Computed values

| Compound | Space group | System | measured | Functional | Remark | Result |
|---|---|---|---|---|---|---|
| ZrTa5B6 | C2/m | +2% biaxial strain in the (001) plane, other dimensions held | - | r2SCAN | - | mean nearest-neighbor separation 2.310 angstrom; distance from tantalum to the closest atom in its first coordination shell 2.276 angstrom; longest Ta bond length in the first coordination shell 2.365 angstrom |
| Mo₃Se₈W | R3m, No. 160 | - | - | r²SCANh | - | computed energy band gap 1.61 eV |
| GeSe₂Sn | P4/mmm, No. 123 | - | - | r2SCAN | - | E_form -0.24 eV/atom |
| HgTe₅Zn₄ | R3m, No. 160 | +2% axial strain along [0001] at fixed cross-section | - | Stillinger-Weber (force field) | - | strain energy Es 2.816 meV per atom; uniaxial stress (tension positive) 1.547 GPa |
| Ag₂CdSe₂SiTe₂ | Pc, No. 7 | - | - | PBEsol | - | V/N 27.6 Å³/atom |
| CrMo₂N₄Ti | Imma, No. 74 | - | - | r2SCAN | doubtful | V/N 9.7 Å³/atom |
| AgInSn5 | P4/mmm | - | - | PET-MAD-S 1.6 (machine-learned potential) | without LO-TO splitting | highest optical phonon frequency at Γ 115 cm^-1 |
| Gd3Fe3AlGa2 | Amm2 | - | - | PBEsol | doubtful | V/N 17.4 Å³/atom |
| C16H22Br6F2N2Sn | P-1 | - | volume 12.91 Å³/atom (296 K, diffraction) | BEEF-vdW | - | V/N 13.7 Å³/atom |
| C₆H₆IP | P2₁/m, No. 11 | - | - | RS-DDH | - | computed smallest valence-to-conduction band gap at the same k-point 5.129 eV |
| HfSi₂Ta₂ | P4/mbm, No. 127 | - | - | r²SCAN-L | - | E_form -0.61 eV/atom |
| CuMnO₂ | P1̄, No. 2 | - | - | r²SCAN+rVV10 | - | magnetization M 0.00 μ_B/atom |
| Mn5Ni | Amm2 | +3% uniaxial strain along [010], other dimensions held | - | BEEF-vdW | - | computed energy band gap 0.00 eV |
| HgPbSe₂ | P4̄m2, No. 115 | - | - | MACE-MPA-0 (machine-learned potential) | - | V/N 36.1 Å³/atom |
| CdCu₄S₈Sn₂Zn | C2, No. 5 | (001)-plane biaxial strain: +2% | - | r2SCAN | - | strain energy Es 6.073 meV per atom; direction-averaged in-plane stress σip (positive for tension) 2.485 GPa |
| Zr3Mn2Pd | P4/mmm | - | - | PBEsol | - | V/N 16.3 Å³/atom |
| tetragonal Ge₂LaPt₂ | - | - | - | PBEsol | - | E_form -0.99 eV/atom |
| Hf₂O₈Pb₂Zr | C2/m, No. 12 | - | - | r2SCAN | - | V/N 15.8 Å³/atom |
| FeGaMnV | F4̄3m, No. 216 | +3.6% strain applied along the [111] axis | unstrained FeGaMnV (alloy, disordered L2_1-type Heusler, Fe/Mn mixed 50:50, Fm-3m): saturation moment per atom 0.23 μB (5 K, isothermal magnetization) | MS-B86bl | doubtful | magnetization M 0.24 μ_B/atom |
| CNVZr | R3m, No. 160 | - | - | TPSS | - | density of states N(E) averaged over approximately EF ± 0.2 eV 0.454 states/eV per atom; mean magnitude of the group velocity on the Fermi surface 3.977 10⁵ m/s |
| HfTi2Ga4 | Immm | - | - | SCAN+rVV10 | - | V/N 16.1 Å³/atom |
| Ba₂O₃Zn | Immm, No. 71 | - | - | HSE06 | - | longest Ba bond length in the first coordination shell 2.833 angstrom |
| C₂Hf₃ | P3̄m1, No. 164 | - | - | OFR2 | - | V/N 14.6 Å³/atom |
| FeOsSe₆Sr | P3̄1m, No. 162 | - | - | PBEsol | not the ground state; doubtful: the cells may differ in a second way, such as a distortion that only some of them made, so their differences needn't come from the stated change | magnetization M 0.12 μ_B/atom |
| PtSi4 | Ccce | - | - | r2SCAN | - | lattice parameter a 5.546 angstrom; b-axis lattice constant 9.916 angstrom; lattice parameter c 5.561 angstrom; crystal density 6.677 g cm⁻³; mean nearest-neighbor separation 2.445 angstrom; distance from platinum to the closest atom in its first coordination shell 2.479 angstrom |
| BiCaLi | P6₃/mmc, No. 194 | - | - | SevenNet-0 (machine-learned potential) | - | V/N 26.5 Å³/atom |
| Al₆Ba₄O₁₂Te | I4̄3m, No. 217 | - | - | r2SCAN | - | computed energy band gap 3.26 eV |
| CF-type Al₂CaO₄ | - | (001)-plane biaxial strain: +3% | - | HSE06 | - | computed smallest valence-to-conduction band gap at the same k-point 6.963 eV |
| FeTe | P6₃/mmc, No. 194 | - | - | LDA+SOC | - | magnetization M 1.03 μ_B/atom |
| Bi₂Mg₇ | P3̄1m, No. 162 | - | - | r2SCAN | - | E_form -0.01 eV/atom |
| CoGaPtU₂ | Pmc2₁, No. 26 | - | - | r2SCAN | - | magnetization M 0.55 μ_B/atom |
| Nb3S2 | I4/mmm | - | - | HSE03+SOC | - | density of states N(E) averaged over approximately EF ± 0.2 eV 0.404 states/eV per atom |